K3Li3P2 (space group R-3m) by HSE06 -> theoretical Eg 1.85 eV
monoclinic yttrium oxide (space group C2/m) by r2SCAN -> volume per atom 13.8 Å3/atom; vs measured: Y2O3 (Ia-3): volume = 14.87 Å³/atom (diffraction)
Ca-Zn-Pb compound Ca2Zn3Pb6 (space group Cmcm) by r2SCAN -> volume per atom 26.9 Å3/atom
ScWO4 (space group P2/c) by r2SCAN+U -> density 7.08 g/cm³, decomposition energy (negative if stable) 35 meV atom⁻¹